First-principles data

Ag2TaSbO6 [R-3] by r²SCAN => calculated band gap Eg 2.44 eV
(113)-oriented Fe2Co4AlGe surface [#123] by r²SCAN => surface energy per unit area 2.51 J/m^2
Ag2Cu3O4 [#12] by r2SCAN+U => magnetization M 0.00 Bohr magnetons per atom
TiCr2In [#99] by r²SCAN => formation energy -0.11 eV per atom
MgRuO4 [#109] by r²SCAN => energy of the lowest non-altermagnetic order relative to the lowest altermagnetic order -55.8 meV per magnetic atom
Bi2CrSbS6 [#11] by r²SCAN => calculated density 5.66 g/cm³, E_hull (compound itself excluded from the hull) 21 meV/atom, cohesive energy 3.37 eV per atom
Cu2HgO3 [#15] by r²SCAN => calculated minimum direct energy gap 0.95 eV
CrSiTe3 [#148] by HSE06 => calculated minimum direct energy gap 1.28 eV [measured: smallest direct gap 1.2 eV]
Ta [#191] by r²SCAN => volume 18.6 Å3/atom [measured: Ta (P-421m): volume 18.41 Å³/atom (diffraction)]
η-Ti4Cu2O by PBEsol+DMFT at 600 K with a fixed double counting => magnetic-ion share of the DMFT DOS at the gap edge where that share is smaller (0 if gapless or if a wide band sets the gap) 0.00 %
RuV2O5 [#15] by r2SCAN+U (remark: the magnetic order is undecided) => maximum local magnetic moment 1.28 μ_B, magnetic polarization J 0.28 T, absolute DOS spin polarization at EF 100 %
Au2SeS4 [#11] by r²SCAN (remark: the crystal is unstable) => negative of the reaction energy for O2 uptake 3.33 eV per molecule
Zr2Mn3Au [P63/mmc], double counting: fixed, bands: r2scan, kelvin: 600 by r2SCAN+DMFT at 600 K with a fixed double counting, paramagnetic => charge gap of the paramagnetic DMFT solution 0.0 eV, long-time local moment from DMFT 2.19 μ_B, equal-time local moment from DMFT 2.89 μ_B
SrZn2AsP [Pnma] by r²SCAN => magnetization M 0.00 Bohr magnetons per atom
(12-32)-oriented LaMoN3 surface [#161] by PBEsol => surface energy per unit area 1.37 J/m^2
Mn5CP2 [C2/m] by r2SCAN+rVV10 => maximum local magnetic moment 3.10 μ_B, magnetic polarization J 0.00 T, absolute DOS spin polarization at EF 0.00 %, energy of the lowest non-ferromagnetic order relative to the ferromagnetic state -24 meV per magnetic atom
GdBrCl [#6] by HSE06 => calculated band gap Eg 1.27 eV
CuSc2Te2F4 [#38] by r2SCAN+rVV10 => magnetization M 0.00 Bohr magnetons per atom
Ge2TaO6 [#14] by r²SCAN => calculated band gap Eg 0.42 eV
Y4O5 [P-3m1] by r²SCAN => calculated density 5.07 g/cm³, E_hull (compound itself excluded from the hull) 66 meV/atom, cohesive energy 6.93 eV per atom
(001)-oriented BiTi11N11 surface [#129] by r²SCAN => electron work function 4.51 eV
Sc2SiSe5 [P-1] by r2SCAN+rVV10 => formation energy -1.34 eV per atom
MnTiN2 [#33] by r²SCAN => incompressibility 150 GPa
Co2Au2Se5 [P21/m] by r2SCAN+rVV10 => magnetization M 0.00 Bohr magnetons per atom